[PET-OMat-S+D3(BJ) (machine-learned potential)] delta-GaSe (P63mc): K0 = 31 GPa; vs lab value: GaSe (P-6m2): bulk modulus = 34 GPa (give or take 2, by compression)
[r2SCAN meta-GGA] trigonal Ca2YSe3 (P-3m1), at the lattice parameters of Ca2YS3: K0 = 100 GPa
[DFT (PBEsol)] tetragonal LaPdPtGe2 (I-4m2), at the lattice parameters of CaPdPtGe2: K0 = 140 GPa
[PET-MAD-S 1.6 (machine-learned potential)] cubic La2Pd2O7 (Fd-3m): K0 = 177 GPa
[PET-OMat-S (machine-learned potential)] tetragonal Ta4Nb4Mo (I4/mmm): K0 = 184 GPa
[r2SCAN meta-GGA] Sn2BO3Br (P321): K0 = 38 GPa
[HSE06 hybrid DFT] rhombohedral Ti2InN (R-3m): K0 = 159 GPa
[optB88-vdW] tetragonal Pd2CuSn (P4/mmm): K0 = 140 GPa
[MACE-MPA-0 (machine-learned potential)] Ni3AuSn3 (Cm): K0 = 98 GPa
[vdW-DF] hexagonal SrAuAs (P-6m2): K0 = 51 GPa
[PET-OMat-S (machine-learned potential)] trigonal KCaSbCl6 (P312): K0 = 13 GPa
[MACE-MPA-0 (machine-learned potential)] tetragonal ScMn3Pt12 (P4/mmm): K0 = 223 GPa
[PET-OMAD-S (machine-learned potential)] tetragonal CdZnTe2 (P4/mmm): K0 = 51 GPa
[r2SCAN meta-GGA] rhombohedral In5Ga2Sb7 (R3m): K0 = 45 GPa
[HSE06 hybrid DFT] triclinic La4ScGa3O12 (P-1): K0 = 174 GPa
[PET-MAD-S 1.6 (machine-learned potential)] Cu2Pb2PBi3 (C2): K0 = 46 GPa
[r2SCAN meta-GGA] hexagonal PdIn (P6/mmm): K0 = 110 GPa
[r2SCAN+D3(BJ)] SbSeBr (P63mc): K0 = 24 GPa
[vdW-DF2] tetragonal La3AuN3 (P4/mmm): K0 = 104 GPa
[PET-OMAD-S (machine-learned potential)] hexagonal Ti12AlSi5C6 (P-62m): K0 = 158 GPa
[CHGNet 0.3.0 (machine-learned potential)] tetragonal Ni3Fe (I4/mmm): K0 = 124 GPa
[PET-MAD-S 1.6 (machine-learned potential)] tetragonal Mg2HgZn2Te5 (I-4m2): K0 = 40 GPa
[DFT (PBEsol)] Hg2Cd3S3Te2 (R3m): K0 = 50 GPa
[MACE-MPA-0 (machine-learned potential)] tetragonal WAl4 (I4/m) (remark: doubtful: the cell is unstable against strain in DFT): K0 = 165 GPa
[PET-OMat-S (machine-learned potential)] orthorhombic Cu4CdHgSn2Se4Te4 (Amm2): K0 = 47 GPa
[DFT (PBEsol)] TiNi2Pd (P4/mmm): K0 = 211 GPa
[SevenNet-l3i5 (machine-learned potential)] Cd5ZnS3Se3 (P3m1): K0 = 50 GPa
[DFT (PBEsol)] trigonal CsKPdSi2 (P3m1), at the lattice parameters of CsRbPdSi2: K0 = 18 GPa
[PET-OMAD-S+D3(BJ) (machine-learned potential)] tetragonal KSrSb (P4/nmm): K0 = 18 GPa
[PET-OMat-S (machine-learned potential)] cubic UPt4Ag (F-43m): K0 = 178 GPa
[PBEsol+D3] trigonal TeSbCl (P3m1) (remark: doubtful: it relaxed to a cell whose proportions differ from the given one's by over 8%): K0 = 36 GPa
[PET-MAD-S 1.6 (machine-learned potential)] SrCaIn2Al2Te8 (P422): K0 = 26 GPa